rev-vdW-DF2 gives SnS in P63mc (remark: doubtful) a volume per atom of 26 A^3/atom. Measurements on SnS (Pnma) find a volume of 24.54 Å³/atom (diffraction). PBE predicts that SrMg2Co9 in P63/mmc has a cell parameter a of 4.976 Å and a c-axis lattice parameter of 15.65 Å. r2SCAN gives a 2D sheet of TaWSe4 an electronic density of states near the Fermi level (within about 0.2 eV) of 0.477 states/eV per atom. PBEsol predicts that TiCr3Al2C2 in P3m1 (+1% axial strain in the [11-20] direction) has an electronic density of states near the Fermi level (within about 0.2 eV) of 0.598 states/eV per atom, a strain energy per atom of 1.072 meV/atom and a tension-positive uniaxial stress of 3.081 GPa. HSE06 predicts that MgSnO2 in P4mm has a calculated minimum direct energy gap of 2.825 eV. r2SCAN predicts that a sheet of InGaSe2 (on the lattice of InGaS2) (remark: doubtful) has a VBM depth below vacuum of 5.9 eV. LDA (VWN) predicts that Ru7Pt in Im-3m has a total magnetic moment per atom of 0.0 μ_B/atom. PBE+D3(BJ) predicts that BiSbSe3 in Cm has a formation energy per atom of -0.3 eV per atom. PBEsol gives Al5C3N in P6_3/mmc (under uniaxial strain of +2% in the [0001] direction, other dimensions fixed) an average nearest-neighbor distance ⟨dNN⟩ of 1.967 Å, a shortest N nearest-neighbour distance of 1.924 Å and a d_max from N to its first coordination shell of 2.046 Å. PET-OMAD-S (machine-learned potential) gives Ti4C3 in R-3m (biaxially strained by +3% in the (10-10) plane, cell otherwise fixed) a strain energy per atom of 25.76 meV/atom and an average of the two in-plane principal stresses (tension taken as positive) of 10.35 GPa. PBE gives magnesite (MgCO3) in R-3c (remark: without LO-TO splitting) a highest phonon wavenumber at q = 0 (without LO–TO splitting) of 1415 cm⁻¹. In experiments on MgCO3 (R-3c), the highest zone-centre phonon is 1446 cm⁻¹ (single crystal, Raman). MACE-MPA-0 (machine-learned potential) predicts that ZnS in P63mc (+3% biaxial strain in the (0001) plane) has a strain energy per atom of 15.77 meV/atom and an average of the two in-plane principal stresses (tension taken as positive) of 3.955 GPa. PET-MAD-S 1.6 (machine-learned potential) gives HfW2MoN4 in P3m1 (remark: without LO-TO splitting) a highest phonon wavenumber at q = 0 (without LO–TO splitting) of 585 cm⁻¹. SevenNet-0 (machine-learned potential) gives TiTaMo2 in Imm2 a lowest zone-center optical phonon frequency (negative if imaginary) of 99.98 cm⁻¹. HSE06@PBE predicts that GaAlO3 in R32 (R32 ordering, 71% unlike pairs) has a calculated energy gap of 5.8 eV. In experiments on GaAlO3 (alloy, R-3c), the band gap is 6.45 eV (film, XPS energy-loss onset). PBE+D3(BJ) predicts that BaI2 in P-3m1 (remark: without LO-TO splitting) has a highest phonon wavenumber at q = 0 (without LO–TO splitting) of 98 cm⁻¹. PBEsol predicts that SnSi2O6 in C2 has a shortest O nearest-neighbour distance of 1.621 Å and a d_max from O to its first coordination shell of 1.637 Å. BLYP predicts that ordered K0.5Li0.5TaO3 in R32 has a calculated energy gap of 2.7 eV. RPBE predicts that rutile SnO2 in P4_2/mnm has a formation energy per atom of -1.5 eV per atom. Experimentally, SnO2 (P42/mnm) has a formation enthalpy of -580.7 kJ/mol (tetragonal, 298 K). PBEsol gives a 2D sheet of MoReS4 (biaxial strain ε∥ = +0.8%) (remark: doubtful: the average over energy may be far from the value at the Fermi level itself, and can even change the other way) an electronic density of states near the Fermi level (within about 0.2 eV) of 0.572 states/eV per atom. PET-MAD-S 1.6+D3(BJ) (machine-learned potential) predicts that WCrS2Se2 in P3m1 (biaxially strained by -3% in the (0001) plane, cell otherwise fixed) (remark: without LO-TO splitting) has a highest phonon wavenumber at q = 0 (without LO–TO splitting) of 469 cm⁻¹. LDA gives a 2D sheet of Sn3Se5S (biaxial strain ε∥ = +1%) a hole effective mass mh* harmonically averaged over directions of 0.389 m0. PET-OMat-S (machine-learned potential) predicts that ordered PtNiGe0.5Si1.5 in Pm (remark: without LO-TO splitting) has a highest phonon wavenumber at q = 0 (without LO–TO splitting) of 387 cm⁻¹. LDA predicts that α-Ge has a Voigt-Reuss-Hill Poisson ratio ν_VRH of 0.199, a Vickers hardness (empirical model) of 8.268 GPa, a polycrystalline longitudinal elastic wave velocity vl of 5.137 km s⁻¹, an aggregate shear-wave velocity VS of 3.150 km s⁻¹ and a ΘD (elastic) of 370.2 K. Measurements on it find a Poisson's ratio of 0.278 (diamond cubic, 125 to 375 K), a Vickers hardness of 780 kgf/mm², or 7.65 GPa (diamond), a longitudinal speed of sound of 5400 m/s, or 5.4 km/s, a transverse speed of sound of 3.2 km/s (cubic) and a Debye temperature of 374 K (compiled low-temperature limit). PET-OMat-S (machine-learned potential) predicts that α-CuInSe2 has a formation energy per atom of -0.4 eV per atom. In experiments on it, the formation enthalpy is -200 kJ/mol. PBE predicts that Hf2ZrTiO8 in Pmm2 (+1.5% uniaxial strain along [100]) has a cell parameter a of 4.025 Å, a lattice parameter b of 3.960 Å, a c-axis lattice parameter of 10.33 Å, a density ρ of 6.293 g cm⁻³, an average nearest-neighbor distance ⟨dNN⟩ of 2.031 Å and a shortest Hf nearest-neighbour distance of 2.049 Å. RPBE gives TiInN2 in P4/mmm a lowest zone-center optical phonon frequency (negative if imaginary) of -148.5 cm⁻¹. LDA gives GaB2N2As in Cm (-1.2% (001) biaxial strain) a cell parameter a of 9.658 Å, a lattice parameter b of 2.983 Å, a c-axis lattice parameter of 4.418 Å, a density ρ of 5.564 g cm⁻³, an average nearest-neighbor distance ⟨dNN⟩ of 1.699 Å and a shortest N nearest-neighbour distance of 1.547 Å. PBE gives FeB-type HfSi in Pnma a d_max from Hf to its first coordination shell of 2.894 Å. LDA gives Bi2RuAlO6 in Fm-3m (remark: doubtful) a maximum spin magnetic moment on a single atom of 0.000 μ_B. PET-OMat-S (machine-learned potential) gives BaFe2SnO6 in R32 a volume per atom of 13 A^3/atom. PBE predicts that TiNbRu2 in P4/mmm (+2% (001) biaxial strain) has an electronic density of states near the Fermi level (within about 0.2 eV) of 0.979 states/eV per atom, a mean magnitude of the group velocity on the Fermi surface of 3.291 10⁵ m/s, a strain energy per atom of 9.608 meV/atom and an average of the two in-plane principal stresses (tension taken as positive) of 5.417 GPa.